Calculated properties

crystal; symmetry; system; functional; result; measured
TaRb3Se4; I-43m, no. 217; -; PET-OMat-S (machine-learned potential); E_f -1.12 eV atom⁻¹; -
ZnSb2O6 (zinc antimonate); P-31m, no. 162; -; PBEsol; "theoretical density 6.389 g/cm3; average distance from each atom to its closest neighbor 2.023 Å; a-axis lattice constant 5.204 Å; length of lattice vector c 4.487 Å; average nearest-neighbor distance at the 6-coordinate Zn site 2.166 Å"; "a = 5.114, c = 4.568 Å (powder XRD); ZnSb2O6 (ordoñezite, P42/mnm): density = 6.635 g/cm³"
ordered ScTe0.5Se0.5; P4/mmm, no. 123; -; PBEsol; "C13 20.14 GPa; C33 196.8 GPa; C44 16.04 GPa; VRH Poisson's ratio 0.308; longitudinal sound velocity v_l (polycrystalline) 4.745 km/s; S-wave velocity of the polycrystalline material 2.498 km/s"; -
SnGaFe4Os2; Amm2, no. 38; +2.4% biaxial strain in the (010) plane; PBEsol; average volume per atom 13.7 A^3/atom; -